trirutile ZnSb2O6: calculated and measured properties

Electron mobility at 300 K: calculated: AMSET (r²SCAN's bands fitted to HSE06's, with spin-orbit coupling) 227 cm²/(V s) | experiment: 34.7 cm²/(V s) (single crystal, 5.3e+17 carriers per cm³, 295 K, Hall mobility, Hall effect and resistivity in a PPMS); 30 cm²/(V s) (single crystal, 5e+17 carriers per cm³, 295 K, Hall mobility, Hall effect and resistivity in a PPMS)
Lattice constant c: calculated: DFT-r2SCAN 9.294 Å; B3LYP 9.355 Å; r²SCAN0 9.205 Å; optB86b-vdW 9.394 Å; BEEF-vdW 9.455 Å; PBE+D3 9.387 Å; DFT-PBEsol 9.341 Å; DFT-HSE06 9.265 Å; DFT (LDA) 9.26 Å; DFT-PBE 9.416 Å; PBE0 9.265 Å; vdW-DF-cx 9.367 Å; BLYP 9.507 Å; r²SCANh 9.253 Å | experiment: 9.265 Å (ordonezite); 9.26 Å (trirutile)
Debye temperature: calculated: DFT-r2SCAN 565 K; r²SCAN, from the elastic constants 554 K | experiment: 539 K (tetragonal trirutile, ceramic, calorimetric, heat capacity)
Density: calculated: DFT-r2SCAN 6.6 g/cm³; derived from the RPA on the volume (on r²SCAN's orbitals) 6.62 g/cm³; DFT-PBEsol 6.518 g/cm³; r²SCAN+rVV10 6.65 g/cm³; DFT-PBE 6.32 g/cm³; DFT-HSE06 6.62 g/cm³ | experiment: 6.64 g/cm³ (ordonezite); 6.75 g/cm³ (tetragonal, C4 type); 6.635 g/cm³ (ordoñezite)